Simulation summary

| compound | symmetry | case | theory | remark | atomic volume [Å^3/atom] | measured |
|---|---|---|---|---|---|---|
| triclinic CuSeO3 | P-1, No. 2 | P = 4 GPa | r²SCAN+D4 | not the ground state | 12.3 | CuSeO3 (P21/c) at ambient pressure: volume 13.36 Å³/atom (diffraction) |
| rhombohedral V3W2 | R-3m, No. 166 | - | PET-OMAD-S (machine-learned potential) | - | 14.0 | - |
| hexagonal Ti6SeO5 | P-62m, No. 189 | under biaxial strain of -1% in the (10-10) plane | DFT (PBEsol) | - | 10.5 | - |
| C54 TiSi2 | - | under biaxial strain of -3.6% in the (001) plane | DFT (LDA) | - | 12.7 | unstrained TiSi2 (Fddd): volume 14.14 Å³/atom (diffraction) |
| monoclinic LiSnH | P2_1/m, No. 11 | - | DFT (r2SCAN) | - | 17.1 | - |
| monoclinic CdBi2Te2Se2 | C2, No. 5 | - | DFT (r2SCAN) | - | 32.1 | - |
| orthorhombic SnPb3C2Ge2 | Pmm2, No. 25 | under biaxial strain of +1.6% in the (001) plane | DFT (PBEsol) | - | 24.2 | - |
| monoclinic Hg2Cd2Se3Te | Pm, No. 6 | - | DFT (PBEsol) | - | 29.9 | - |
| orthorhombic Rb3K3OSe2 | Fmm2, No. 42 | - | DFT (LDA) | - | 28.3 | - |
| rhombohedral Ga2Al5As2Sb5 | R3m, No. 160 | [0001] axis strained uniaxially by +1.2% | hybrid DFT (HSE06) | - | 27.6 | - |
| hexagonal LiPbN | P6_3mc, No. 186 | - | MACE-MPA-0 (machine-learned potential) | doubtful: it relaxed to a cell whose proportions differ from the given one's by over 8% | 16.8 | - |
| monoclinic Cd2Zn3O5 | Cm, No. 8 | [100] axis strained uniaxially by +2.4% | DFT (r2SCAN) | - | 13.4 | - |
| trigonal KBiS2 | P-3m1, No. 164 | - | DFT (PBEsol) | - | 26.9 | KBiS2 (R-3m): volume 27.18 Å³/atom (293 K, diffraction) |
| stannite Cu2HgSnS4 | - | - | DFT (LDA) | - | 20.5 | - |
| tetragonal AgAlSiSe4 | I-4, No. 82 | [001] axis strained uniaxially by +2% | DFT (PBEsol) | - | 23.8 | - |
| SrLa2Se4 | Fd-3m | - | DFT (r2SCAN) | - | 36.2 | - |
| trigonal Sn2PtS3Se3 | P3m1, No. 156 | [0001] axis strained uniaxially by -1.2% | rVV10 | - | 23.4 | - |
| Ca6GeO8 | Fm-3m | - | rigid-ion Morse (force field) | - | 13.9 | - |
| SiO2 | P6322 | - | DFT (r2SCAN) | - | 15.7 | SiO2 (P3221): volume 12.54 Å³/atom (diffraction) |
| trigonal La2GdPb9 | P-3m1, No. 164 | - | DFT (PBEsol) | - | 28.7 | - |
| tetragonal Cs2PbI2At2 | I4/mmm, No. 139 | P = 1.5 GPa | HISS | - | 50.3 | - |
| KAgF6 | R-3m | at 3 GPa | PET-MAD-S 1.6+D3(BJ) (machine-learned potential) | - | 13.2 | - |
| monoclinic HfTaNbSi6 | P2, No. 3 | - | hybrid DFT (HSE06) | - | 14.9 | - |
| SrScGa | P4/nmm | - | GAM | doubtful: it relaxed to a cell whose proportions differ from the given one's by over 8% | 29.7 | - |